Simulation summary

Task: estimate the DFT (PBEsol) result for Li2RhO2F [P-3m1].
Answer: incompressibility 104 GPa

Task: estimate the DFT (PBEsol) result for ordered Mg0.5Cd0.5GeP2 [I-4].
Answer: incompressibility 71 GPa

Q: What does DFT (PBEsol) give for FePtCu2 [P4mm]?
A: The incompressibility is 193 GPa.

Task: estimate the SevenNet-l3i5 (machine-learned potential) result for Ta2NiAl3 [P63/mmc].
Answer: incompressibility 155 GPa

Task: estimate the PET-MAD-S 1.6 (machine-learned potential) result for Ti7Ir [Pm-3] (remark: doubtful: the cell is unstable against strain in DFT).
Answer: incompressibility 125 GPa

Task: estimate the SevenNet-l3i5 (machine-learned potential) result for ordered Y2Zr0.5Ti0.5Zn3 [C2/m].
Answer: incompressibility 72 GPa

Task: estimate the r2SCAN meta-GGA result for β-Ga2Se3.
Answer: incompressibility 34 GPa
Experimentally, Ga2Se3 (Cc) has a bulk modulus of 51 GPa (powder, high-pressure X-ray diffraction).

Task: estimate the DFT-LDA result for ordered YP0.5Sb0.5 [P4/mmm].
Answer: incompressibility 82 GPa

Task: estimate the DFT (PBEsol) result for Rh2ZnIn [P4/mmm].
Answer: incompressibility 188 GPa

Task: estimate the DFT (PBEsol) result for BAl3P3As [Pm].
Answer: incompressibility 92 GPa

Task: estimate the SevenNet-0 (machine-learned potential) result for Mg6CdO7 [I4/mmm].
Answer: incompressibility 149 GPa

Task: estimate the DFT (PBEsol) result for Ba2PtO4 [Cmmm].
Answer: incompressibility 90 GPa

Task: estimate the PET-OMat-S (machine-learned potential) result for Cd4HgSe5 [I-4m2].
Answer: incompressibility 44 GPa

Q: What does SevenNet-0 (machine-learned potential) give for ordered Sn0.4Si0.4Ge0.2 [Cm]?
A: The incompressibility is 54 GPa.

Task: estimate the DFT (PBEsol) result for AgAuICl [Cm].
Answer: incompressibility 11 GPa

Q: What does DFT (PBEsol) give for VMo3N4 [P-3m1]?
A: The incompressibility is 374 GPa.